Computed values

ordered Si0.125Ge0.875 (P-43m, #215) by PBEsol (remark: without LO-TO splitting) -> highest zone-center phonon frequency 378 cm-1
Cs2CdPbI6 (Fm-3m, #225) by LDA (remark: without LO-TO splitting) -> highest zone-center phonon frequency 143 cm-1
rutile titanium dioxide, biaxial ε∥ = +3%, (100) plane by r2SCAN (remark: without LO-TO splitting) -> highest zone-center phonon frequency 785 cm-1; vs measured: unstrained TiO2 (rutile, P42/mnm): highest zone-centre phonon 826 cm⁻¹ (Raman)
ordered Ba0.5Sr0.5HfO3 (Fm-3m, #225) by SevenNet-l3i5 (machine-learned potential) (remark: without LO-TO splitting) -> highest zone-center phonon frequency 812 cm-1
CuAu-ordered InGaP2 (P-4m2), +1.5% biaxial strain in the (001) plane by PBE (remark: without LO-TO splitting) -> highest zone-center phonon frequency 317 cm-1; vs measured: unstrained InGaP2 (alloy, F-43m): highest zone-centre phonon 372 cm⁻¹ (infrared transmission)
yttrium chloride, nanosheet, in-plane εxx = εyy = -0.75% by PBE (remark: without LO-TO splitting) -> highest zone-center phonon frequency 303 cm-1
NiZrO3 (R3c, #161) by SevenNet-l3i5 (machine-learned potential) (remark: without LO-TO splitting) -> highest zone-center phonon frequency 694 cm-1
TaVSe5 (Pmm2) by PET-MAD-S 1.6 (machine-learned potential) (remark: without LO-TO splitting) -> highest zone-center phonon frequency 461 cm-1
HgTe (P3221) by PET-MAD-S 1.6 (machine-learned potential) (remark: without LO-TO splitting) -> highest zone-center phonon frequency 181 cm-1; vs measured: HgTe (zinc blende, F-43m): highest zone-centre phonon 116 cm⁻¹ (film, 1.5 K, resonant Raman scattering)
TiGeO4 (P2_1/c, #14) by PBE (remark: without LO-TO splitting) -> highest zone-center phonon frequency 768 cm-1
cubic barium stannate, +1% [111] uniaxial strain, lateral dimensions fixed by rigid-ion Morse (force field) (remark: without LO-TO splitting) -> highest zone-center phonon frequency 659 cm-1; vs measured: BaSnO3 (cubic perovskite, Pm-3m): highest zone-centre phonon 723 cm⁻¹ (single crystal, LO3 mode, flux-grown, far-IR spectroscopy)
YAlN2 (C2/m, #12) by PET-MAD-S 1.6 (machine-learned potential) (remark: without LO-TO splitting) -> highest zone-center phonon frequency 735 cm-1